Simulation summary

With r²SCAN, we obtain for AlScCdSe3Te [P1] a volumetric mass density of 4.399 g/cc, a mean NN distance of 2.496 Å, an a-axis lattice constant of 5.868 Å, a b lattice parameter of 5.923 Å, a cell length c of 7.213 Å and a ⟨dNN⟩ (Sc site, 4-fold coordination) of 2.634 Å.
With PBE0, we obtain for AlN (ε_biax = -2.25% in the (11-20) plane) a calculated band gap of 6.50 eV. Measurements on unstrained AlN (wurtzite, P63mc) find a band gap of 6.2 eV (298 K).
Calculations on α-AlF3 [R-3c] with DFT-LDA yield a cell volume per atom of 10.2 Å³ per atom. As measured, it has a volume of 10.92 Å³/atom (diffraction).
With PET-OMat-S (machine-learned potential), we obtain for MnZrSr2O6 [Fm-3m] (remark: not the ground state) a softest optical mode frequency at q = 0 (negative if unstable) of -103.4 cm-1.